First-principles data

Crystal	Space group	Method	Result	observed
Cs2Te	Pnma	r²SCAN+rVV10	formation energy from the elements -1.26 eV atom⁻¹	formation enthalpy = -363 kJ/mol (at 298.15 K, by solution calorimetry)
C9H10N2OS	P21, no. 4	r²SCAN+rVV10	formation energy from the elements -0.02 eV atom⁻¹	-
Sc6CSe5	C2/m	r2SCAN meta-GGA	formation energy from the elements -1.71 eV atom⁻¹	-
Co6Ge5	C2/m, no. 12	r2SCAN meta-GGA	plasma energy 1.99 eV; square root of the mean-square Fermi velocity 2.06 ×10⁵ m/s; product of resistivity and mean free path 28.5 ×10⁻¹⁶ Ω m²; minimum plasma energy ħω_p 1.62 eV; largest intraband plasma frequency 2.47 eV; ρλ along the most favorable axis 20.3 ×10⁻¹⁶ Ω m²	-